r²SCAN+rVV10 predicts that B3 BeSe has a density of 4.28 g/cm³, an energy above competing phases of -943 meV/atom and a cohesive energy of 4.24 eV/atom. Measurements on it find a density of 4.315 g/cm³ (sphalerite) and a cohesive energy of 725 kJ/mol (heats of formation).

the study of adsorption in HSE06+D4 (starting from r²SCAN+rVV10's structures) gives the (100) face of AuAsTe (C2/m, monoclinic) an adsorption energy of Cl by HSE06+D4 of 0.51 eV.

HSE06, as a correction to r²SCAN+rVV10 gives the (110) face of Tl2SnCl4F2 (C2/m, monoclinic) an ionisation energy by HSE06 of 8.30 eV and an electron affinity by HSE06 at the most stable face of 3.52 eV.

DFT-HSE06 gives BiSc3S6 (P21/m, monoclinic) a theoretical band gap of 2.4 eV.

the study of doping limits (r²SCAN, against HSE06's band edges) gives CdAlSbS (Pca21, orthorhombic) a p-type doping limit above the valence-band top of 0.55 eV and a n-type doping limit below the conduction-band bottom of 0.36 eV.

DFT-PBEsol gives Sc6Co5 (I4/mmm, tetragonal) a shear modulus of 42 GPa and a Young's modulus of 112 GPa.

DFT-r2SCAN predicts that Bi7Ta3O18 (C2/m, monoclinic) has a volume of 15 Å³/atom. Experimentally, it has a volume of 14.47 Å³/atom (293 K, diffraction).

DFT-HSE06 gives SrNb2O4 (Pbcm, orthorhombic) a theoretical band gap of 1.9 eV.